r2SCAN+rVV10 run on tetragonal Sc2Cu2Ba3O5Se2 (I4/mmm, tetragonal) finished: atomic volume = 17.1 Å³ per atom
HSE06 run on orthorhombic IrCuS3 (Pmma, orthorhombic) finished: calculated VBM–CBM gap = 0.71 eV
HSE06 run on monoclinic NaP2N3F2 (Cm, monoclinic) finished: formation energy per atom = -1.40 eV/atom
r2SCAN+U run on tetragonal Co3La4O10 finished: atomic volume = 12.0 Å³ per atom
r2SCAN+D4 run on P2O2Cl2F2 (P21/m) finished: magnetic moment = 0.00 μB per atom
r2SCAN+U+rVV10 run on CuVBr3 (Cmcm) finished: atomic volume = 25.5 Å³ per atom
r2SCAN+U run on tetragonal MoTlF8 (I-4m2, tetragonal) finished: atomic volume = 12.3 Å³ per atom
PBE0 run on rhombohedral KBrF6 (R-3, rhombohedral) finished: atomic volume = 20.5 Å³ per atom
PBE run on hexagonal ZrLa2Te6 (P-62m, hexagonal) finished: density = 6.98 g cm⁻³, decomposition energy ΔEd (compound minus competing phases) = 116 meV atom⁻¹, cohesive energy (E_coh) = 4.36 eV/atom, total density of states (TDOS) at EF = 0.63 per eV per atom
PBE run on LiRh4Al8 (I4/mmm) finished: atomic volume = 15.6 Å³ per atom
HSE06 run on ScOF (Pbcm) finished: calculated VBM–CBM gap = 6.30 eV
HSE06 run on RbOH (P4mm) finished: calculated VBM–CBM gap = 5.63 eV
r2SCAN run on Ba2Al5 (Cmcm) finished: atomic volume = 28.5 Å³ per atom
r2SCAN+rVV10 run on triclinic OsSr4O6Cl (P-1, triclinic) finished: magnetic moment = 0.00 μB per atom
r2SCAN+rVV10 run on trigonal Ga2FeS4 (P-3m1, trigonal) finished: atomic volume = 19.9 Å³ per atom [experimental value: volume 19.91 Å³/atom (diffraction)]
r2SCAN run on Ba3(BO3)2 (C2/c) finished: calculated direct band gap = 4.53 eV
r2SCAN run on monoclinic BeFeMn3B3 (Pm, monoclinic) finished: calculated VBM–CBM gap = 0.00 eV
r2SCAN+U run on orthorhombic MnNa2Cl4 (Pbam, orthorhombic) finished: density = 2.55 g cm⁻³, decomposition energy ΔEd (compound minus competing phases) = 8 meV atom⁻¹ [experimental value: density 2.53 g/cm³ (Sr2PbO4 type, single crystal, flotation in toluene)]
HSE06 run on orthorhombic AuAg2AsS4 (Pmn21, orthorhombic) finished: calculated direct band gap = 1.67 eV
r2SCAN run on hexagonal Nb3SrO6 (P63/mcm, hexagonal) finished: magnetic moment = 0.00 μB per atom
r2SCAN run on monoclinic NbTaLi6O8 (P2, monoclinic) finished: magnetic moment = 0.00 μB per atom
r2SCAN run on WFeSi (Pnma) finished: formation energy per atom = -0.16 eV/atom
r2SCAN run on Hf5Ga4Pb (Cmcm) finished: shear modulus G = 65 GPa, modulus of elasticity in tension = 166 GPa
r2SCAN+U, by a search for non-collinear orders run on beta-MnO2 (P42/mnm) finished: M_tot (noncollinear) = 0.00 μB per formula unit